According to DFT (PBEsol), K2AuAs in Cmcm (+2% equibiaxial strain in (001)) has a mean atomic volume of 29.5 A^3/atom.
According to DFT (PBEsol), Fe3CoPtNi in P4mm (-1% equibiaxial strain in (001)) has a magnetic moment of 1.76 Bohr magnetons per atom.
At the DFT (PBE) level, K2NaAlAs2 in Ibam shows a ΔE_f of -0.58 eV atom⁻¹.
According to DFT (PBE), Ga5AlP2As4 in R3 has a mean atomic volume of 23.0 A^3/atom.
At the DFT (PBEsol) level, Ge3Si3N8 in P3 (+1% equibiaxial strain in (11-20)) shows a mean atomic volume of 11.7 A^3/atom.
At the PET-OMat-S (machine-learned potential) level, In6PNAs4 in Pmm2 (+1.2% biaxial strain in the (001) plane) shows an E(ε) − E(0) of 1.782 meV per atom and an avg. in-plane stress (+ = tension) of 0.885 GPa.
According to PBE+U, NaSnVO4 in Pmc2_1 has a mean atomic volume of 12.2 A^3/atom.
At the DFT (PBE) level, KNbS3 in R3m shows a softest optical mode frequency at q = 0 (negative if unstable) of 87.28 cm⁻¹, a mean electronic dielectric constant ε_∞ of 10.23 and a static refractive index n(0) averaged over directions of 3.199.
According to HSE06@PBE, an isolated sheet of platinic oxide (biaxial strain ε_∥ = -1.6%) has a theoretical band gap of 3.46 eV.
According to PW91, Heusler MnRh2Sn in Fm-3m has a mean atomic volume of 15.7 A^3/atom. In experiments on it, the volume is 15.20 Å³/atom (diffraction).
At the PET-MAD-S 1.6+D3(BJ) (machine-learned potential) level, rhombohedral antimony(III) iodide (8 GPa) shows a mean atomic volume of 31.7 A^3/atom. In experiments on SbI3 (R-3) at ambient pressure, the volume is 42.20 Å³/atom (diffraction).
At the DFT (r2SCAN) level, EuPbS2 in R-3m (-3% biaxial strain in the (0001) plane) shows a largest on-site spin moment of 6.526 μB.